DFT results

Within HISS, a (010) slab of K₂Sn₃Te₅ [C2/m, No. 12] (film thickness 9.0 Å) is found to have a theoretical smallest direct gap of 0.597 eV. MgCdSSe [Pmn2₁, No. 31] was studied in sX-LDA, where its theoretical smallest direct gap equals 2.019 eV. Within DFT-HSE06, a (100) slab of YAgSnTe₃ [P2₁/m, No. 11] (film thickness 8.5 Å) is found to have a theoretical smallest direct gap of 1.054 eV. Within HISS, a (11-20) slab of BaCeN₂ [P6₃/mmc, No. 194] (film thickness 5.5 Å) is found to have a theoretical smallest direct gap of 1.157 eV. Within HSE06+D3, a sheet of Cu₂SnCl₆ [R-3, No. 148] (1 layer thick) is found to have a theoretical smallest direct gap of 2.453 eV. Within DFT-HSE06, a (100) slab of Sc₂Ga₃AlN₆ [C2/m, No. 12] (film thickness 4.5 Å) is found to have a theoretical smallest direct gap of 0.960 eV. Within DFT-HSE06, a (100) slab of Ra₂MgF₆ [I4/mmm, No. 139] (film thickness 6.1 Å) is found to have a theoretical smallest direct gap of 7.452 eV. A (010) slab of Rb₂HOBr [P2₁/m, No. 11] (film thickness 8.8 Å) was studied in DFT-HSE06, where its theoretical smallest direct gap equals 4.601 eV. Within HISS+SOC, a (010) slab of RbK₂SnSb₃ [Cm, No. 8] (film thickness 6.5 Å) is found to have a theoretical smallest direct gap of 0.178 eV. Within DFT-HSE06, a (311) slab of fluorite CaF₂ (film thickness 16.3 Å) is found to have a theoretical smallest direct gap of 7.629 eV. In experiments on bulk CaF2 (Fm-3m), the smallest direct gap is 12.1 eV (far-UV reflectance). Within DFT-PBEsol, a (010) slab of In₄GaAs₃Sb₂ [Cm, No. 8] (film thickness 6.6 Å) is found to have a theoretical smallest direct gap of 0.523 eV. A (110) slab of ordered PbS₀.₈Se₀.₂ [I4/m, No. 87] (film thickness 13.3 Å) was studied in DFT-HSE06, where its theoretical smallest direct gap equals 1.808 eV. Within HSE06+D3, Hf₄ZrS₈Te₂ [C2/m, No. 12] is found to have a theoretical smallest direct gap of 0.694 eV. A (11-20) slab of Cd₂Zn₃S₂Te₃ [R3m, No. 160] (film thickness 8.4 Å) was studied in HISS, where its theoretical smallest direct gap equals 2.725 eV. Ag2SnSe2Te [Cmc21] was studied in r2SCAN+SOC, where its theoretical smallest direct gap equals 0.229 eV. Within DFT-HSE06, Sr₂TiPtO₆ [I4/m, No. 87] is found to have a theoretical smallest direct gap of 2.655 eV. Within DFT-HSE06, GaAl4N5 [I4/m] is found to have a theoretical smallest direct gap of 5.328 eV. A (110) slab of Rb₂KOCl [Cmcm, No. 63] (film thickness 11.8 Å) was studied in DFT-HSE06, where its theoretical smallest direct gap equals 1.777 eV. A (10-10) slab of CaSn₂Te₃ [P-3m1, No. 164] (film thickness 7.7 Å) was studied in DFT-PBEsol, where its theoretical smallest direct gap equals 0.546 eV. Within HISS, a (010) slab of ordered In₀.₅Ga₀.₅P [Cm, No. 8] (film thickness 10.0 Å) is found to have a theoretical smallest direct gap of 2.332 eV. As measured, bulk In0.5Ga0.5P (alloy, F-43m) has a band gap of 1.9 eV (295 K). The (010) surface of In2Ga3N3As2 [Cm] (3.6 Å film) was studied in HISS, where its theoretical smallest direct gap equals 3.081 eV. Ba2CaAg2S4 [C2/m] was studied in HSE12, where its theoretical smallest direct gap equals 2.806 eV. A sheet of SbAt₃ [R-3, No. 148] (2 layers thick) was studied in HSE06+D3(BJ), where its theoretical smallest direct gap equals 2.103 eV and its hole mass (harmonic mean over directions) equals 1.360 m_e. A sheet of BSe [Fmm2, No. 42] (3 layers thick) was studied in HISS, where its theoretical smallest direct gap equals 4.350 eV. A sheet of PbClI [P3m1, No. 156] (1 layer thick) was studied in MS0, where its theoretical smallest direct gap equals 3.529 eV. Cu₂SiTe₃ [Cc, No. 9] was studied in DFT-HSE06, where its theoretical smallest direct gap equals 1.003 eV. Within DFT-HSE06, a (001) film of BiAlO₃ (film thickness ~10 Å, plane indexed on the ordered lattice, Ga replacing the outermost Bi atoms) is found to have a theoretical smallest direct gap of 3.495 eV. Cd5S3Te2 [Imm2] was studied in HISS, where its theoretical smallest direct gap equals 1.433 eV and its hole mass (harmonic mean over directions) equals 0.439 m_e. Within DFT-HSE06, the (100) surface of gamma-TeO2 [P212121] (6.4 Å film) is found to have a theoretical smallest direct gap of 3.764 eV. When bulk TeO2 (alpha-TeO2 (paratellurite), P41212) is measured, the smallest direct gap is 3.79 eV (powder, diffuse reflectance spectroscopy). A (010) slab of BaCu₂Se₂ [Pnma, No. 62] (film thickness 8.3 Å) was studied in DFT-HSE06, where its theoretical smallest direct gap equals 1.790 eV. In experiments on bulk BaCu2Se2 (Pnma), the band gap is 1.63 eV (diffuse reflectance). CaZnP [C2/m] was studied in HSEsol, where its theoretical smallest direct gap equals 1.198 eV. A (010) slab of Cs₂TiF₄Cl₂ [C2/m, No. 12] (film thickness 10.3 Å) was studied in HISS+SOC, where its theoretical smallest direct gap equals 5.459 eV.